Simulation summary

With LDA, we obtain for Heusler TiCo2Sn (Fm-3m) (at 4.5 GPa) a magnetic moment per atom of 0.40 μ_B/atom. Measurements on TiCo2Sn (full Heusler, Fm-3m) at ambient pressure find a saturation moment per atom of 0.49 μB. With PBEsol, we obtain for stannite-type Cu2CoSnSe4 (+1.2% biaxial strain in the (110) plane) a magnetic moment per atom of 0.31 μ_B/atom. Calculations on AlSb (F-43m) (on the lattice of GaSb) with PBE (remark: doubtful) yield an average electron effective mass of 0.17 m_0. When unstrained AlSb (F-43m) is measured, the electron mass is 0.3 m_e (mean value). With HSE06, we obtain for In2V2O3S3 (C2) (spins ferromagnetic) a largest single-site spin moment (m_max) of 1.463 μ_B. Calculations on baddeleyite (ZrO2) (+2% biaxial strain in the (001) plane) with BLYP yield a calculated smallest direct gap of 3.684 eV. As measured, unstrained ZrO2 (monoclinic, P21/c) has a smallest direct gap of 5.3 eV (electron energy loss spectroscopy). With PBEsol, we obtain for TiS (R-3m) a lattice parameter a of 3.393 Å, a lattice constant c of 26.44 Å, a density of 4.532 g/cm³, a mean NN distance of 2.405 Å and a closest interatomic contact involving titanium of 2.344 Å. In the lab, TiS (R-3m) shows a = 3.42, c = 26.5 Å (TiS (R9,9) type). In the lab, TiS (P63/mmc) shows a density of 4.46 g/cm³. Calculations on ordered BeTe0.25Se0.75 (P-43m) with MACE-MPA-0 (machine-learned potential) yield a ΔEf of -0.65 eV per atom. With SevenNet-l3i5 (machine-learned potential), we obtain for PbZrO3 (P4mm) an average volume per atom of 15.2 Å^3/atom. Measurements on PbZrO3 (Pbam) find a volume of 14.25 Å³/atom (300 K, diffraction). Calculations on ordered Ga0.75Al0.25As (Pm) (-1% biaxial strain in the (001) plane) with PBEsol yield a calculated smallest direct gap of 0.717 eV. In experiments on Ga0.75Al0.25As (alloy, F-43m), the band gap is 1.81 eV (film, 300 K, direct, reflectivity). With PBEsol, we obtain for AuAg (R-3m) an electronic density of states near the Fermi level (within about 0.2 eV) of 0.293 states/eV per atom and an average Fermi velocity of 13.07 10⁵ m/s. Calculations on Pb5SnS4Se2 (P1) (+1% biaxial strain in the (001) plane) with AM05 (remark: doubtful: the k-mesh, or the interpolation on it, may be too coarse) yield a calculated bandgap energy of 0.17 eV. Calculations on Ba2ZrPbO6 (Fm-3m) with PBE yield an arithmetic mean of the Voigt and Reuss shear moduli of 74.00 GPa, a Hill-averaged Young's modulus of 185.7 GPa, a stiffness matrix element C11 of 233.3 GPa, a stiffness matrix element C12 of 72.94 GPa and a stiffness matrix element C44 of 70.14 GPa.